DFT results

Ge3Si3N8 [Pm], -1% biaxial strain in the (010) plane
functional: PBEsol
volume: 11.2 A^3/atom

EuCoPdAl9 [P-6m2]
functional: SevenNet-l3i5 (machine-learned potential)
lowest Γ-point phonon frequency excluding acoustic modes (imaginary reported as negative): 29.91 1/cm

indium nitride (InN) [F-43m, no. 216], at 3 GPa
functional: PBE
B0: 135 GPa
experiment: InN (wurtzite, P63mc) at ambient pressure: bulk modulus 140 GPa (X-ray)

PtHfS4 [P2/m, no. 10], +3% [100] uniaxial strain, lateral dimensions fixed
functional: optB88-vdW
electron effective mass: 0.44 m0

barium titanate (BaTiO3) [Pm-3m, no. 221], in the BaTaO3 lattice
functional: PBE
B0: 117 GPa
experiment: unstrained BaTiO3 (cubic perovskite, Pm-3m): bulk modulus 200 GPa

GaInN2 [R3m, no. 160], -0.5% uniaxial strain parallel to [0001]
functional: PET-OMat-S (machine-learned potential)
strain energy Es: 0.309 meV/atom
uniaxial tensile stress (negative in compression): -1.366 GPa

Al3InSc2N6 [Cm, no. 8], (001) biaxial strain, ε∥ = -4.5%, ε⊥ = 0
functional: r2SCAN
harmonic average of the effective mass of holes over crystal directions: 0.737 m0
strain energy Es: 81.85 meV/atom
⟨σ∥⟩ (tension positive): -31.69 GPa

RuIrGeSi [P21]
functional: r2SCAN
mean distance d_avg of the 13 nearest atoms from the Ir site: 2.792 Å

rock-salt sodium bromide, (001) biaxial strain, ε = +3%
functional: PBEsol
remark: without LO-TO splitting
highest phonon wavenumber at q = 0 (without LO–TO splitting): 154 1/cm
experiment: NaBr (Fm-3m): highest zone-centre phonon 135 cm⁻¹ (film, far-infrared transmission)

1T-hafnium diselenide, (0001) biaxial strain, ε = +3%
functional: HSE06
theoretical VBM–CBM gap: 1.03 eV
experiment: unstrained HfSe2 (P-3m1): band gap 1.1 eV

Sc2AlN3 [Immm]
functional: PET-OMat-S (machine-learned potential)
lowest Γ-point phonon frequency excluding acoustic modes (imaginary reported as negative): 24.72 1/cm

La2Be3Sb4 [P-6m2, no. 187]
functional: PET-MAD-S 1.6 (machine-learned potential)
formation energy from the elements: -0.42 eV atom⁻¹